Simulation summary

[r2SCAN] Al2SiTe (space group P-3m1): ΔH_f = -0.18 eV/atom
[r2SCAN+rVV10] Li2GeTe3 (space group Cmc21): bulk modulus B = 25 GPa
[r2SCAN] Hf2MoIn (space group Fm-3m): modulus of elasticity in shear = 44 GPa, E-modulus = 119 GPa
[r2SCAN+rVV10] SrSbO2Cl (space group Cmcm): electron effective mass m* = 0.80 m₀
[RPBE] MnFe3Al4 (space group P4/mmm), (104) slab: DFT (RPBE) adsorption energy for H* = -0.49 eV, OH adsorption energy (RPBE) = -0.80 eV, RPBE-calculated ΔE_ads(H) − ΔE_ads(OH) = 0.30 eV
[r2SCAN+rVV10] Y2TiN (space group Immm) (remark: the magnetic order is undecided): total magnetic moment per atom = 0.07 μB/atom
[r2SCAN+rVV10] Dy3SbO3 (space group C2/m) (remark: 4f moments left out): total magnetic moment per atom = 0.00 μB/atom
[a search for surface states (r2SCAN)] YZnAsO (space group P4/nmm): theoretical in-gap extent of unoccupied surface states below the bulk CBM = 0.00 eV, theoretical energy by which filled surface states extend into the bandgap = 0.37 eV, theoretical total extent of surface states into the band gap = 0.37 eV
[r2SCAN] Ca23AgHf4O32 (space group P2/m): modulus of elasticity in shear = 65 GPa, E-modulus = 162 GPa
[r2SCAN with the RPA's correction] MAX-phase Ti2GaN, V_N[0]: RPA-corrected nitrogen vacancy formation energy = 4.61 eV
[the study of adsorption in HSE06+D4 (starting from r2SCAN's structures)] HfSb (space group Cmcm), (010) slab: energy change on hydrogen adsorption using the HSE06 hybrid functional with Grimme's D4 dispersion = -1.30 eV
[r2SCAN] Ti2Sn3O10 (space group Cmm2), (110) slab: E_surf = 1.23 J m⁻²
[r2SCAN] Zn7Pd(O2)8 (space group R-3): modulus of elasticity in shear = 68 GPa, E-modulus = 178 GPa
[r2SCAN] Ti7W6O30 (space group P3): modulus of elasticity in shear = 66 GPa, E-modulus = 159 GPa
[r2SCAN] VMo12Si23 (space group P1), (1-10) surface: E_surf = 1.95 J m⁻²
[r2SCAN+U] K2BaMnV2O8 (space group P-3m1): volume per atom = 14.8 Å3/atom; vs experimental value: volume 15.02 Å³/atom (293 K, diffraction)